Q: What does GW (G₀W₀@PBE) give for CsLiCrO4 (#216)?
A: The calculated band gap is 5.8 eV.

Task: estimate the PBEsol result for LuTaO4 (#7).
Answer: calculated band gap 3.7 eV

Experimentally, MgZn2O3 (alloy, P63mc) has a band gap of 3.99 eV (film, optical transmission).
Task: estimate the HSE06@PBE result for MgZn2O3 (#36).
Answer: calculated minimum direct energy gap 3.088 eV

Q: What does PBEsol give for a two-dimensional structure of InSe?
A: The average in-plane Young's modulus of the sheet is 24.25 N/m.

Q: What does PBE give for Ni4Cu3Al11 (#38)?
A: The largest on-site spin moment is 0.000 Bohr magnetons.

Task: estimate the PBEsol result for MgZnSi2O6 (#8) (+1% isotropic strain within the (100) plane).
Answer: volume 10 Å3/atom

Q: What does LDA (VWN) give for Fe2CoNi (P2/m) (+2% uniaxial strain along [010])?
A: The density of states within about 0.2 eV of the Fermi energy is 1.057 states/eV per atom, the Fermi velocity averaged over the Fermi surface is 2.552 10⁵ m/s, the spin polarization around the Fermi energy is -55.42 % and the largest on-site spin moment is 2.462 Bohr magnetons.

Task: estimate the PET-MAD-S 1.6 (machine-learned potential) result for InAl3N4 (P3m1) (on the lattice of InGa3N4) (remark: without LO-TO splitting).
Answer: top zone-centre optical mode 769 cm-1

In experiments on unstrained SiC (F-43m), the volume is 10.35 Å³/atom (diffraction).
Q: What does PBEsol give for 3C-SiC (F-43m) (+0.75% uniaxial strain along [110])?
A: The volume is 10 Å3/atom.

Task: estimate the r²SCAN result for IrNiCu (#156).
Answer: density of states within about 0.2 eV of the Fermi energy 0.781 states/eV per atom, Fermi velocity averaged over the Fermi surface 3.888 10⁵ m/s, spin polarization around the Fermi energy -8.89 % and largest on-site spin moment 0.764 Bohr magnetons

Q: What does PBE give for a two-dimensional structure of ordered Sn0.5Ge0.5Te2?
A: The work function Φ is 5.1 eV.

Q: What does PET-OMAD-S (machine-learned potential) give for ordered Al3Si0.5Ge0.5 (#187) (-1.5% strain applied along the [1-100] axis)?
A: The strain energy is 0.586 meV atom⁻¹ and the uniaxial stress (tension positive) is -0.821 GPa.

Task: estimate the PBE result for Ba2H3NO6 (#189).
Answer: static relative permittivity 10

Q: What does SevenNet-0 (machine-learned potential) give for Pb2SeSO6 (Pm)?
A: The volume is 16 Å3/atom.

Task: estimate the PET-MAD-S 1.6 (machine-learned potential) result for Sn3GeSi2N8 (#6) (under 2 GPa).
Answer: volume 13 Å3/atom

Q: What does SevenNet-0+D3(BJ) (machine-learned potential) give for CoGa2O4 (#227) (+2% strain applied along the [110] axis)?
A: The strain energy is 1.883 meV atom⁻¹ and the uniaxial stress (tension positive) is 2.825 GPa.